Calculated properties

| crystal | symmetry | system | functional | result | expt. |
|---|---|---|---|---|---|
| Pb6S2Se3Te | C2/m | P substituting for S, 12.5% P | HSE | computed maximum gap around the Fermi energy 0.709 eV; computed energy separation between the highest filled and lowest empty states 0.000 eV | - |
| GeSi$_{5}$ | #146 | - | r²SCAN0 | computed maximum gap around the Fermi energy 1.715 eV; computed energy separation between the highest filled and lowest empty states 1.715 eV | - |
| Sr$_{3}$WO$_{6}$ | #14 | Mg replacing Sr (8-fold site), 16.7% Mg-doped | evGW@r²SCAN | computed maximum gap around the Fermi energy 5.615 eV; computed energy separation between the highest filled and lowest empty states 5.615 eV | - |
| CaLa2O4 | Fd-3m | S substituting for O, 1 in 32 | GGA-PBEsol | computed maximum gap around the Fermi energy 3.279 eV; computed energy separation between the highest filled and lowest empty states 3.279 eV | - |
| Ga$_{4}$Al$_{2}$N$_{5}$P | #8 | neutral N vacancy (site 3 of 5), calculated in a cell of 36 atoms | HSE | computed maximum gap around the Fermi energy 0.536 eV; computed energy separation between the highest filled and lowest empty states 0.536 eV; total magnetization of the cell 1 Bohr magnetons; maximum local spin moment 0.102 Bohr magnetons | - |
| orthorhombic Ba2SiO4 | Pnma | Sb substituting for Si, 1 in 4 | AM05 | computed maximum gap around the Fermi energy 1.958 eV; computed energy separation between the highest filled and lowest empty states 0.388 eV | - |
| In2Ga3AlP6 | Pm | - | HSE | computed maximum gap around the Fermi energy 2.075 eV; computed energy separation between the highest filled and lowest empty states 2.075 eV | - |
| AsP3 | R3 | Sb substituting for As, 1 in 18 | HSE | computed maximum gap around the Fermi energy 1.708 eV; computed energy separation between the highest filled and lowest empty states 1.708 eV | - |
| TiRuO$_{3}$ | #148 | neutral interstitial B, calculated in a cell of 40 atoms | HSE | computed maximum gap around the Fermi energy 1.247 eV; computed energy separation between the highest filled and lowest empty states 1.247 eV; total magnetization of the cell 1 Bohr magnetons; maximum local spin moment 0.613 Bohr magnetons | - |
| Ba$_{2}$ZnNAs | #11 | In replacing Zn, 1 out of 8 | HSE | computed maximum gap around the Fermi energy 1.040 eV; computed energy separation between the highest filled and lowest empty states 0.000 eV | - |
| In4Ga4P7As | P1 | neutral P vacancy (site 3 of 7), 32-atom cell | HSE | computed maximum gap around the Fermi energy 0.880 eV; computed energy separation between the highest filled and lowest empty states 0.000 eV | - |
| SbTeBr | #156 | - | r²SCAN+rVV10 | computed maximum gap around the Fermi energy 1.028 eV; computed energy separation between the highest filled and lowest empty states 1.028 eV | - |
| In2Ga2Al3N7 | Cm | neutral Al-on-In antisite (site 1 of 2), 28-atom cell | M05 | computed maximum gap around the Fermi energy 3.834 eV; computed energy separation between the highest filled and lowest empty states 3.834 eV | - |
| SrTlSCl | #160 | Se replacing S, 1 out of 7 | HISS | computed maximum gap around the Fermi energy 3.775 eV; computed energy separation between the highest filled and lowest empty states 3.775 eV | - |
| MgPb$_{2}$Se$_{3}$ | #164 | Br replacing Se (site 3 of 4), 1 out of 18 | HSE | computed maximum gap around the Fermi energy 0.424 eV; computed energy separation between the highest filled and lowest empty states 0.000 eV | - |
| Cd$_{3}$ZnSn$_{2}$O$_{8}$ | #44 | Sb replacing Sn, 1 out of 4 | HSE | computed maximum gap around the Fermi energy 1.609 eV; computed energy separation between the highest filled and lowest empty states 0.000 eV | - |
| Sr$_{2}$SnO$_{4}$ | #138 | Sc replacing Sr, 1 out of 8 | HSE | computed maximum gap around the Fermi energy 3.725 eV; computed energy separation between the highest filled and lowest empty states 0.000 eV | undoped Sr2SnO4 (Cmce): optical gap = 4.6 eV (roughly, at an unstated temperature, by optical absorption) |
| wolframite-type ScTaO$_{4}$ | #13 | - | PBE0 | computed maximum gap around the Fermi energy 6.603 eV; computed energy separation between the highest filled and lowest empty states 6.603 eV | - |
| BaAl$_{2}$O$_{4}$ | #40 | neutral Ba vacancy, calculated in a cell of 42 atoms | mBEEF | computed maximum gap around the Fermi energy 4.955 eV; computed energy separation between the highest filled and lowest empty states 0.000 eV | BaAl2O4 (P63): optical gap = 6.5 eV (roughly, at 10 K, by ultraviolet excitation spectroscopy, on a powder) |
| CsCuZrSe$_{3}$ | #63 | neutral Zr vacancy, calculated in a cell of 36 atoms | B1WC | computed maximum gap around the Fermi energy 0.656 eV; maximum local spin moment 0.000 Bohr magnetons | - |
| Ba$_{3}$HfSn$_{2}$O$_{9}$ | #164 | Bi replacing Sn, 25% Bi-doped | r²SCAN | computed maximum gap around the Fermi energy 1.434 eV; computed energy separation between the highest filled and lowest empty states 0.000 eV | - |
| thortveitite (Sc2Si2O7) | C2/m | Nb substituting for Sc, 1 in 6 | r²SCAN | computed maximum gap around the Fermi energy 3.446 eV; computed energy separation between the highest filled and lowest empty states 0.604 eV | - |
| γ-Ge$_{3}$N$_{4}$ | #227 | Cl replacing N, 12.5% Cl-doped | HSE | computed maximum gap around the Fermi energy 0.404 eV; computed energy separation between the highest filled and lowest empty states 0.404 eV | - |
| alpha-TeO2 | P41212 | Co substituting for Te, 1 in 8 | GGA-PBEsol | computed maximum gap around the Fermi energy 0.702 eV; computed energy separation between the highest filled and lowest empty states 0.266 eV | undoped TeO2 (P43212): band gap = 3.69 eV (powder, 295 K, diffuse reflectance) |